Calculated properties

At the r2SCAN meta-GGA level, a neutral scandium vacancy in Ba1 Sc4 Si3 (space group P4/mmm) (32-atom supercell) shows a density of states within about 0.4 eV of the Fermi level of 0.683 states/eV per atom.
At the r2SCAN meta-GGA level, Sb substituting for Sn (next to 2 S and 4 Se) in a sheet of Sn2GeSSe5 (1 in 6) shows a lattice constant a of 3.742 Å, a lattice constant b of 19.41 Å, a height between the outermost atoms of 3.244 Å, a mean distance from the doped site to its 6 nearest neighbours of 2.688 Å and a change in area per atom of 0.154 %.
According to DFT (PBE), Co1 Cu1 Ni1 (space group C2/m) has a density of states within about 0.2 eV of the Fermi level of 0.928 states/eV per atom, a spin polarisation near the Fermi level of -64.86 % and a largest spin moment on one atom of 1.646 μB.
At the DFT (PBEsol) level, chromium incorporated on the manganese sublattice in Mn1 Na1 Sb1 (space group P4/nmm) (1/8 substitution) (remark: doubtful: the moment doesn't fit the electron count, so bands are partly filled on this k-mesh) shows a computed gap between filled and empty levels of 0.000 eV.
According to DFT (PBEsol), tin incorporated on the gallium sublattice in Fe3 Ga1 Zr2 (space group P63/mmc) (1/6 substitution) has a density of states within about 0.4 eV of the Fermi level of 0.712 states/eV per atom, a spin polarisation near the Fermi level of 0.92 %, a net spin moment of the cell of 21.35 μB and a largest spin moment on one atom of 1.518 μB.
According to revPBE, Ga1 In2 O6 Sc1 (space group R3) has a formation energy of -1.92 eV/atom.
At the DFT (PBE) level, ordered Ga0.5Al0.5InO3 (space group Pm) (remark: doubtful: it includes the strain energy of another functional's geometry) shows a formation energy of -1.79 eV/atom.
According to r2SCAN meta-GGA, the Cd2 Mg1 O3(11-20) surface (space group P3m1) (slab thickness = 3.5 Å) has a computed smallest direct gap of 2.157 eV.
According to DFT (PBE), Y2Sc3InN6 (space group Pm) has a density of 4.707 g/cm³, a mean distance to the nearest neighbour of 2.164 Å, a lattice constant a of 6.625 Å, a lattice constant b of 4.722 Å, a lattice constant c of 6.641 Å and a β of the conventional cell of 119.7 °.
According to DFT (PBEsol), Ga1 In1 S3 (space group R3c) has a lowest optical phonon at the zone centre (negative if imaginary) of 65.71 cm⁻¹.
At the DFT (PBE) level, the B20 RuSi(001) surface (slab thickness = 7.1 Å) shows a surface energy of 2.14 J/m2.
According to DFT (PBE), a neutral O vacancy (site 2 of 6) in Pb3SnTi2O9 (space group P1) (45-atom cell, from the pure elements) (remark: doubtful: it includes the strain energy of another functional's geometry) has a formation energy of 3.07 eV.
According to DFT (PBE), ordered In0.5Ga0.5Sb0.75P0.25 (space group R3m) has a formation energy of -0.09 eV/atom.
When GeTe (R3m) is measured, the shear modulus is 20 GPa (resonant ultrasound spectroscopy at room temperature). When GeTe (rhombohedral, R3m) is measured, the Young's modulus is 58.5 GPa (ceramic, 300 K, derived from ultrasonic sound velocities). According to PET-MAD-S 1.6 (machine-learned potential), cubic GeTe (space group Fm-3m) has a shear modulus (Hill average) of 37.46 GPa, a Young's modulus (Hill average) of 89.64 GPa, an elastic constant C11 of 147.1 GPa, an elastic constant C12 of 0.29 GPa and an elastic constant C44 of 23.03 GPa.
According to SevenNet-0 (machine-learned potential), the Ni1 Pt1 Si2(100) surface (space group Pmn21) (slab thickness = 5.3 Å) has a surface energy of 1.06 J/m2.
At the DFT (PBE) level, Al2 Cs2 O3 S1 (space group R-3m) shows a transverse speed of sound in a polycrystal of 2.954 km/s and an elastic Debye temperature of 355.1 K.
According to TPSS, germanium incorporated on the arsenic sublattice in chalcopyrite MgSiAs2 (1/16 substitution) has a net spin moment of the cell of 1.001 μB and a largest spin moment on one atom of 0.276 μB.
According to SevenNet-l3i5 (machine-learned potential), FeNiO2 (space group P4/mmm) has an energy of mixing from FeO and NiO in the Fm-3m structure of 149.2 meV/atom.
According to rev-vdW-DF2, Sn2SSe (space group P21/m) has a lattice constant a of 4.407 Å, a lattice constant b of 4.120 Å, a lattice constant c of 11.48 Å, a density of 5.551 g/cm³, a mean distance to the nearest neighbour of 2.704 Å and a β of the conventional cell of 90.01 °.
According to PBE0, a neutral Se vacancy (next to 6 Sn) in Sn3PbSe4 (space group Pm-3m) (32-atom cell) (remark: doubtful: the step to a band edge, which was taken from another method's bands, may not hold here) has a computed gap between filled and empty levels of 0.000 eV.
According to DFT (PBEsol), F substituting for O (site 1 of 6) in La3YO6 (space group Pm) (16.7% F) has a net spin moment of the cell of 1 μB and a largest spin moment on one atom of 0.211 μB.
At the PBE+D3(BJ) level, a sheet of Bi2 Se2 Te1 (space group C2/m) (N = 2 layers) shows an electron effective mass of 0.10 m_e.
Measurements on WC (P-6m2) find a volume of 10.38 Å³/atom (diffraction). At the PET-OMat-S (machine-learned potential) level, WC (space group F-43m) shows a volume of 13.0 Å³/atom.
According to DFT (PBEsol), the Co1 Se1(11-20) surface (space group P63/mmc) (slab thickness = 8.9 Å) has a computed band gap of 0.00 eV.